First-principles data

crystal; space group; system; theory; remark; result; experimental value
tetragonal Li₂SrTiS₄; I-42m; -; r2SCAN; -; magnetization M 0.00 μB per atom; -
orthorhombic germanium(II) selenide; Pmn2₁; -; r2SCAN+D4; -; magnetization M 0.00 μB per atom; -
ZnAl2S4; P1; -; HSE06; -; computed energy band gap 3.47 eV; ZnAl2S4 (spinel, Fd-3m): band gap 3.42 eV
orthorhombic Tm(SeO₃)Cl; Pnma; -; r2SCAN; 4f moments left out; magnetization M 0.00 μB per atom; -
trigonal Rb₃RaH₅; P-3m1; -; r2SCAN; -; volume 25.3 Å3/atom; -
Y3CNF2; R3m; -; r2SCAN, with faces that a learned potential relaxed and DFT didn't; -; E_form of a 5 nm particle from MLFF-relaxed slabs not re-relaxed in DFT -2.332 eV/atom; -
SrCdZnF6; Aea2; -; r2SCAN; -; volume 13.6 Å3/atom; -
orthorhombic RbSnTeCl; Pmn2₁; -; derived from a search for surface states (r2SCAN); -; surface-to-bulk band gap ratio (semilocal DFT) 88 %; -
trigonal CoCuZnGa₂; P3m1; -; r2SCAN; -; magnetization M 0.00 μB per atom; -
tetragonal Pt₆Tl₂P; I4/mmm; -; r2SCAN; -; volume 17.5 Å3/atom; -
trigonal Mg₁₀Pd₉Au₂; P-3; -; r2SCAN; -; computed energy band gap 0.00 eV; -
germanium (111) surface strained by +1.2% with CH₃ groups on two thirds of its sites and chlorine on the rest; -; -; our DFT code (LDA); -; "E_graft 0.00949 eV per site; IE 4.64 eV"; -
35% CdTe-alloyed ZnTe:As (N_As = 10^20.2 cm⁻³, T_growth = 550 °C, anion share = 0.25); -; -; VASP (PBEsol with hybrid band edges); -; "log₁₀ of the hole density in cm⁻³ 19.34; acceptor depth 0.0577 eV; decimal logarithm of the compensation charge density in cm⁻³ 19.88; supersaturation in energy terms 0.555 eV"; -
CsCuThTe3; Cmcm; -; HSE06; -; computed energy band gap 1.71 eV; -
tetragonal La₂Rh₂In(001); P4/mbm; -; r2SCAN; -; "r2SCAN E_ads(CH₄, molecular) -0.15 eV; energy of dissociatively adsorbed CH₄ with adjacent fragments, using the r²SCAN functional 0.44 eV"; -
rhombohedral Sr₂SbI; R-3m; -; r2SCAN+rVV10; -; volume 39.4 Å3/atom; -
monoclinic Ba₂Pd₂Sn; C2/c; compare: structure; RPBE; -; "volume calculated with the RPBE functional 29.86 Å3/atom; RPBE enthalpy of formation ΔHf at 0 K -0.650 eV/atom"; -
tetragonal LaTcSi; P4/nmm; rich: Si; r2SCAN; -; "γ of the most easily formed face in its most favorable termination at the silicon-rich extreme 0.41 J m-2; electron work function of the most easily formed surface with its most stable termination in the silicon-rich limit 2.00 eV"; -
orthorhombic La₂AsO₂; Cmce; -; HSE06; -; computed energy band gap 1.42 eV; -
Cs3As2I9; P-3m1; -; r2SCAN+rVV10; -; volume 41.5 Å3/atom; -
trigonal Ce(HPO₃)₂; P-3m1; -; r2SCAN+rVV10; -; volume 13.5 Å3/atom; volume 14.28 Å³/atom (293 K, diffraction)
tetragonal SrCu₂O₂; I4₁/amd; -; r2SCAN; -; computed energy band gap 2.12 eV; band gap 3.3 eV (298 K)
monoclinic AcThB₂C₂; C2/m; -; r2SCAN; -; heat of formation -0.44 eV/atom; -
hexagonal V₇W₃Si₆; P-62m; -; r2SCAN, from the Fermi surface; -; mean intraband plasma frequency 2.48 eV; -
hexagonal BaNiP(10-12); P6₃/mmc; no spin; PBE; -; E_vac − EF 2.89 eV; -
Cr³⁺ center in K₂NaGaF₆ under 1.1 GPa of external pressure; -; -; our DFT code and PySCF (periodic CASCI); -; "E(²E_g) 1.957 eV; ⁴A_2 → ⁴T_2 absorption energy 1.881 eV; emission photon energy 1.504 eV"; -
monoclinic TlBi₄O₄Cl₇; Cc; -; HSE06+D3; -; heat of formation -1.20 eV/atom; -
ZnTe + 1% ZnSe (dopants: P 10^19.93/cm³ and Cl 10^19.3/cm³, growth conditions: 1000 °C and anion share 0.32); -; -; HSE (33% exact exchange) defect and phase energies in mass action; -; "log₁₀ solid solubility (cm⁻³) 19.66; supersaturation in energy terms 0.174 eV"; -
Th4Ni4Sn4H; R3m; no spin; r2SCAN; -; volume 22.0 Å3/atom; -
monoclinic Li₅TiN₃; C2/m; C replacing N; the study of a defect (r2SCAN, against HSE06's band edges); -; E_f(defect) at EF = (EV + EC)/2 for the most favorable chemical potentials 1.84 eV; -
Mg-MOF-74 with Mn substituted at 3 of the six metal sites and F on the linker rings; -; -; our DFT code (rVV10); -; "E_bind(PH₃) 66.2 kJ/mol; E_bind(CO₂) 52.9 kJ/mol; maximum diameter of a sphere that can be included 11.6 Å; pore-limiting diameter (PLD) 10 Å"; -
rhombohedral InSnF₃; R-3; -; optB86b-vdW; -; volume 21.8 Å3/atom; -